DFT results

## Ti₂ZrCN₂ in I4/mmm, Ti-site Fe, substitution level 1/10
PBEsol results
density of states within about 0.4 eV of the Fermi level: 0.362 states/eV per atom
spin polarisation near the Fermi level: -7.01 %
net spin moment of the cell: 3.257 μB
largest spin moment on one atom: 2.921 μB

## 3R-MoTe₂ in R3m, two-dimensional (2D) nanosheet, 2L
HSE06@PBE results
remark: doubtful
ionization potential: 4.99 eV
experimental value: MoTe2 (P63/mmc): ionisation energy = 4.9 eV ((0001) face, photoemission)

## cubic perovskite CsCdF3 in Pm-3m
PBEsol results
theoretical widest gap near the Fermi level: 3.077 eV
theoretical gap between filled and empty levels: 3.077 eV

## BaAg₂SnSe₄ in I222
PET-MAD-S 1.6 (machine-learned potential) results
volume: 28.5 Å³/atom
experimental value: volume = 27.81 Å³/atom (298 K, diffraction)